* Ti3Si3N8 in R3: PET-OMat-S (machine-learned potential) bulk modulus 196 GPa
* CoMnSb4 in P2/m: MACE-MPA-0 (machine-learned potential) bulk modulus 57 GPa
* Li3SbO4 (lithium orthoantimonate) in Pmn2_1: PET-OMAD-S (machine-learned potential) bulk modulus 60 GPa
* Zn3CdSe4 in P3m1: PET-OMAD-S (machine-learned potential) bulk modulus 58 GPa
* GaLiC in F-43m: PBEsol bulk modulus 131 GPa
* PtSi (platinum silicide) in Pm-3m: PBEsol bulk modulus 208 GPa
* rock-salt zirconium nitride: PBE bulk modulus 252 GPa [lab value: bulk modulus 216 GPa (single crystal, from measured single-crystal elastic constants)]
* Cs2AgAsBr6 in P4/mmm: PET-MAD-S 1.6 (machine-learned potential) bulk modulus 24 GPa